Calculations on ordered HfTa₀.₅Nb₀.₅N₂ (P3m1, no. 156) with PBE yield a lattice parameter a of 3.060 Å and a cell parameter along the c axis of 11.03 Å.
Calculations on a (010)-oriented Al₂Mo surface (Cmmm, no. 65) (12.1 Å thin film) with PW91 yield a DOS within ~0.2 eV of EF of 0.931 states/eV per atom.
Calculations on ZrSSe (Cm) with rVV10 yield a lattice parameter a of 12.07 Å, a b-axis length of 7.525 Å, a cell parameter along the c axis of 6.512 Å, a volumetric mass density of 4.544 g/cm³, a ⟨dNN⟩ of 2.625 Å and an angle between the a and c axes of the conventional cell of 90.42 deg.
Calculations on Sn₂Cd₂Ni₃ (C2/m, no. 12) with PBEsol yield a DOS within ~0.2 eV of EF of 0.586 states/eV per atom.
In experiments on LaNbO4 (C2/c), the volume is 13.85 Å³/atom (diffraction). Calculations on lanthanum niobate (LaNbO₄) (P2/c, no. 13) with MACE-MPA-0 (machine-learned potential) yield a V/N of 14.1 Å3/atom.
With SevenNet-0 (machine-learned potential), we obtain for the (001) surface of titanium nitride (TiN) (10.5 Å thin film) an E_surf of 1.47 J/m2.
With PBEsol, we obtain for a (001) film of CoCu2 (about 11 Å thick, with Ni for the outermost Cu) a net magnetization of 0.81 μB per atom.
Calculations on a thin film exposing the (100) face of CuNi (film thickness ~8 Å, {111}-oriented with respect to the parent cubic axes, Ag in place of the outermost Cu) with PBEsol (remark: doubtful) yield a net magnetization of 0.15 μB per atom.
With revPBE, we obtain for orthorhombic nickel monosilicide (Pnma, no. 62) a DOS within ~0.2 eV of EF of 0.257 states/eV per atom.
Calculations on a (100)-oriented SnZnBeGeP₄ surface (I-4, no. 82) (8.1 Å thin film) with PBEsol yield a ⟨dNN⟩ of 2.277 Å, a film thickness (nucleus to nucleus) of 7.839 Å and a minimum atomic pair distance r_min of 2.174 Å.
Calculations on neutral Al on the Pt site in Al₂PtLi (Fm-3m, no. 225) (32 atoms per supercell, pure elements as reference) with optB88-vdW (remark: doubtful: it includes the strain energy of another functional's geometry) yield a formation energy of 3.50 eV.
Calculations on a sheet of PbCdTe2 (R3m) (2 layers) with LDA (remark: doubtful) yield a VBM depth below vacuum of 5.06 eV.
With PBEsol, we obtain for a thin film exposing the (001) face of indium(I) chloride (InCl) (about 9 Å thick, with silver in place of the outermost indium) a VBM depth below vacuum of 5.99 eV.
With PBEsol, we obtain for the (001) surface of Ir2SbAsS2 (P21) (11.8 Å film) an E_surf of 1.39 J/m2.
With PBE, we obtain for a (11-20)-oriented WHfN₂ surface (P-6m2, no. 187) (4.4 Å thin film) a DOS within ~0.2 eV of EF of 0.618 states/eV per atom.
Experiment gives TiO2 (phase not stated) an ionisation energy of 7.3 eV. With rev-vdW-DF2, we obtain for the (100) surface of titanium dioxide(B) (C2/m, no. 12) (17.6 Å thin film) a VBM depth below vacuum of 7.69 eV.
Calculations on a (100)-oriented GaIn₂P₃ surface (Imm2, no. 44) (4.0 Å thin film) with HSE06@PBE yield a computed minimum direct energy gap of 2.563 eV.
With PBE, we obtain for SbAs₃Ta₄O₁₆ (P2, no. 3) a volumetric mass density of 6.625 g/cm³, a ⟨dNN⟩ of 1.892 Å, a lattice parameter a of 5.546 Å, a b-axis length of 5.050 Å, a cell parameter along the c axis of 11.87 Å and an angle between the a and c axes of the conventional cell of 90.36 deg.
With PBEsol, we obtain for the (100) surface of Ag3PS4 (Pmn21) (3.8 Å film) an EA of 3.49 eV.
Experimentally, undoped HfS0.5Se1.5 (alloy, P-3m1) has a band gap of 1.35 eV (300 K, optical absorption edge). Calculations on As on the S site in ordered HfS₀.₅Se₁.₅ (P3m1, no. 156) (sublattice concentration 1/4) with HSE06 yield a computed largest energy gap near the Fermi level of 0.416 eV and a computed ε(lowest unoccupied) − ε(highest occupied) of 0.000 eV.
Calculations on Te on the Se site (site 1 of 4) in ordered W₀.₅Mo₀.₅SSe (P3m1, no. 156) (sublattice concentration 1/16) with PBE+D3(BJ) yield a lattice parameter a of 3.218 Å, a cell parameter along the c axis of 24.99 Å, a ⟨d⟩ from the doped site to its 3 NNs of 2.694 Å and a ΔV_atom/V_atom of 0.774 %.
With r2SCAN, we obtain for ZnCdIn4S8 (F-43m) a direction-averaged hole mass mh (harmonic mean) of 0.983 m0 and a mixing energy relative to ZnIn₂S₄ and CdIn₂S₄ in the Fd-3m structure of 7.429 meV atom⁻¹.
Measurements on bulk GaP (F-43m) find a smallest direct gap of 2.78 eV (298 K, at zone centre). Calculations on the (110) surface of gallium phosphide (GaP) (15.4 Å thin film) with rSCAN yield a computed minimum direct energy gap of 2.023 eV.
With optB88-vdW, we obtain for a neutral W vacancy in WP2 (C2/m) (36-atom cell) a DOS within ~0.4 eV of EF of 0.307 states/eV per atom.